First-principles data

According to DFT-PBEsol, C6Ta5Zr (P2/m, #10) has a V/N of 11 Å³/atom.

At the DFT-PBE level, rock-salt potassium bromide (Fm-3m, #225) (at 1 GPa) shows a calculated smallest direct gap of 4.579 eV. In the lab, KBr (Fm-3m) at ambient pressure shows a band gap of 7.4 eV.

According to DFT-PBEsol, B2Rh6Sn5 (P-62m, #189) (-0.8% uniaxial strain along [11-20]) has a V/N of 16 Å³/atom. As measured, unstrained B2Rh6Sn5 (P-62m) has a volume of 15.92 Å³/atom (diffraction).

According to DFT-PBE, cesium metaniobate (Pm-3m, #221) has a heat of formation of -2.3 eV/atom.

At the DFT-PBE level, O4SiSn (Cmmm, #65) (+2.4% biaxial strain in the (010) plane) shows an E_strain of 22.41 meV/atom and an average in-plane stress (tensile positive) of 14.43 GPa.

According to DFT-PBEsol, NbO6Sr2Zr (Amm2, #38) (at 2 GPa) (remark: doubtful) has a density of electronic states g(E) within roughly 0.2 eV on either side of the Fermi level of 0.209 states/eV per atom.

At the DFT-PBEsol level, MoReTe4 (P-6m2, #187) (at 1.5 GPa) shows a density of electronic states g(E) within roughly 0.2 eV on either side of the Fermi level of 0.609 states/eV per atom and a maximum atom-resolved spin moment of 0.003 μB.

According to MACE-MPA-0 (machine-learned potential), rhombohedral cesium triiodogermanate has a V/N of 46 Å³/atom. Experimentally, it has a volume of 42.79 Å³/atom (293 K, diffraction).

According to MACE-MPA-0 (machine-learned potential), RuS3Sr (Imma, #74) (remark: doubtful: it relaxed to a cell whose proportions differ from the given one's by over 8%) has a lowest zone-centre optic mode frequency (negative when imaginary) of -119.5 cm⁻¹.

At the PET-MAD-S 1.6 (machine-learned potential) level, Si8Ti3Zr (Amm2, #38) (-1.5% uniaxial strain along [100]) shows an E_strain of 2.348 meV/atom and a σ (uniaxial, tension positive) of -3.390 GPa.

According to WC, O8Si3W (C2, #5) (remark: doubtful: it includes the strain energy of another functional's geometry) has a heat of formation of -2.4 eV/atom.

At the GFN1-xTB (tight binding) level, C4PbSi3 (P-43m, #215) shows a calculated band gap E_g of 2.3 eV.